DFT results

compound, symmetry, system, functional, remark, result, measured
Cr1 H1 Ta1, "Amm2, No. 38", -, PBE, -, electronic DOS in a window of about ±0.2 eV centered on the Fermi energy 0.622 states/eV per atom; mean Fermi speed 3.728 10⁵ m/s, -
VNbO4, Cmmm, +2% biaxial strain in the (100) plane, PBE, -, electronic DOS in a window of about ±0.2 eV centered on the Fermi energy 0.611 states/eV per atom; spin polarization around the Fermi energy 91.14 %; largest atomic spin magnetic moment 1.693 μB; E_strained − E_unstrained 11.54 meV atom⁻¹; average in-plane stress (tensile positive) 7.920 GPa, -
hcp Co, "P63/mmc, No. 194", -, PBE, -, electronic DOS in a window of about ±0.2 eV centered on the Fermi energy 0.893 states/eV per atom; spin polarization around the Fermi energy -65.70 %; largest atomic spin magnetic moment 1.591 μB, "ordered moment 1.71 μB (powder, for Co)"
Ag1 Er1 Ni4, "F-43m, No. 216", -, r2SCAN, doubtful, electronic DOS in a window of about ±0.2 eV centered on the Fermi energy 0.776 states/eV per atom; spin polarization around the Fermi energy -58.46 %, -
Ag1 B4 C4 Tl1, "P2/m, No. 10", -, revTPSS, -, electronic DOS in a window of about ±0.2 eV centered on the Fermi energy 0.241 states/eV per atom, -
Cu3Au-type Pt3Zn, -, "+3% uniaxial strain along [001], other dimensions held", PBE, -, electronic DOS in a window of about ±0.2 eV centered on the Fermi energy 0.943 states/eV per atom; E_strained − E_unstrained 11.18 meV atom⁻¹; uniaxial normal stress (compression negative) 7.498 GPa, -
Nb1 S2 Se2 W1, "P3m1, No. 156", +2.4% biaxial strain in the (0001) plane, LDA+SOC, -, electronic DOS in a window of about ±0.2 eV centered on the Fermi energy 0.493 states/eV per atom, -
Zr4CoAu, I422, +1.2% shear strain between [100] and [001], PBE, -, electronic DOS in a window of about ±0.2 eV centered on the Fermi energy 1.288 states/eV per atom; E_strained − E_unstrained 0.218 meV atom⁻¹; shear stress τ 0.293 GPa, -
Ag1 Al3 Cu1, "P3m1, No. 156", -, PBE, -, electronic DOS in a window of about ±0.2 eV centered on the Fermi energy 0.288 states/eV per atom, -
C1 N3 Ta2 W2, "Cm, No. 8", -, PBEsol, -, electronic DOS in a window of about ±0.2 eV centered on the Fermi energy 0.473 states/eV per atom, -
RhGe, Pnma, -, r2SCAN, -, electronic DOS in a window of about ±0.2 eV centered on the Fermi energy 0.447 states/eV per atom, -
C2 Ge2 Nb1 Si3, "Amm2, No. 38", at 5 GPa, rev-vdW-DF2, -, electronic DOS in a window of about ±0.2 eV centered on the Fermi energy 0.314 states/eV per atom, -
Ge1 O2 Pd1, "R-3m, No. 166", -1.2% biaxial strain in the (0001) plane, r2SCAN, -, electronic DOS in a window of about ±0.2 eV centered on the Fermi energy 0.614 states/eV per atom; mean Fermi speed 2.346 10⁵ m/s, -
Ga1 Na1 Se2, -, atomically thin sheet, PBEsol, -, electronic DOS in a window of about ±0.2 eV centered on the Fermi energy 1.315 states/eV per atom, -
Si2 Ta1 Ti1, "Pmm2, No. 25", -, PBE, -, electronic DOS in a window of about ±0.2 eV centered on the Fermi energy 0.548 states/eV per atom; mean Fermi speed 4.971 10⁵ m/s, -
Se1 Sn1 Te1, "P63mc, No. 186", -, rev-vdW-DF2, -, electronic DOS in a window of about ±0.2 eV centered on the Fermi energy 0.617 states/eV per atom, -